Simulation summary

orthorhombic SnSe (Pnma, #62) by rev-vdW-DF2 -> volume 27.3 Å³ per atom; vs expt.: SnSe (Fm-3m): volume = 27.27 Å³/atom (diffraction)
Na2Li2IrO4 (C2/m, #12), (001) surface plane, 12.0 Å slab by r2SCAN+rVV10 -> largest spin moment on one atom 0.536 μB